niobium manganese arsenide (Nb4MnAs) (P4/mcc)
functional: PBE
mean atomic volume: 16.9 Å^3/atom

BiAs (R3m)
functional: r2SCAN
mean atomic volume: 28.7 Å^3/atom

In2O (Pn-3m)
functional: MACE-MPA-0 (machine-learned potential)
mean atomic volume: 22.2 Å^3/atom

Ge2Sb2Te5 (Cm), +2.4% biaxial strain in the (100) plane
functional: r2SCAN
mean atomic volume: 32.6 Å^3/atom

akimotoite (magnesium metasilicate), P = 2.5 GPa
functional: r2SCAN
mean atomic volume: 8.6 Å^3/atom
experiment: MgSiO3 (R-3) at ambient pressure: volume = 8.75 Å³/atom (diffraction)

ordered Ta0.5Nb0.5C (P4/mmm)
functional: PBE
mean atomic volume: 11.2 Å^3/atom

SnGeSi2O8 (Immm), -2% uniaxial strain along [100]
functional: rigid-ion Morse (force field)
mean atomic volume: 9.4 Å^3/atom

GeSiN2O (Cm), biaxially strained by -1.5% in the (001) plane
functional: PBE
mean atomic volume: 12.9 Å^3/atom

W4SiGe5 (Imm2)
functional: r2SCAN
mean atomic volume: 20.4 Å^3/atom

tetragonal perovskite barium titanate, [100] axis strained uniaxially by -2%
functional: LDA
mean atomic volume: 12.3 Å^3/atom
experiment: unstrained BaTiO3 (P4mm): volume = 12.86 Å³/atom (diffraction)

ordered Zr0.5Hf0.5O2 (P-4m2), biaxially strained by -1% in the (001) plane
functional: PBE
mean atomic volume: 11.2 Å^3/atom

ordered Sn0.5Si0.5O2 (P-6m2)
functional: PBEsol
mean atomic volume: 22.4 Å^3/atom

ordered Hf0.25Ti0.75O2 (C2/m), [001] axis strained uniaxially by +0.8%
functional: PBE
mean atomic volume: 11.2 Å^3/atom

Ru-Co-Ni-Al compound Ru2CoNiAl4 (R-3m)
functional: PET-OMat-S (machine-learned potential)
mean atomic volume: 12.7 Å^3/atom

Co-Ni-Cu compound CoNi2Cu2 (R-3m), biaxially strained by -0.5% in the (0001) plane
functional: PBEsol
mean atomic volume: 10.7 Å^3/atom

BiFeO3 (bismuth ferrite) (R3c), biaxially strained by +1% in the (0001) plane
functional: PET-OMat-S (machine-learned potential)
remark: not the ground state
mean atomic volume: 13.1 Å^3/atom
experiment: unstrained BiFeO3 (R3c): volume = 12.48 Å³/atom (diffraction)